{"compound": "Ta4Rh5Sb5", "space_group": "I-4", "system": "share: 10", "method": "HSE06 with 10% exact exchange", "band gap calculated using HSE06 with 10% Hartree–Fock exchange [eV]": 1.20}
{"compound": "CsYCdSe₃", "space_group": "Cmcm", "system": "share: 10", "method": "HSE06 with 10% exact exchange", "band gap calculated using HSE06 with 10% Hartree–Fock exchange [eV]": 2.53, "observed": "optical gap 2.54 eV (for light along the 11.1 Å axis, at an unstated temperature, by optical absorption, on a single crystal)"}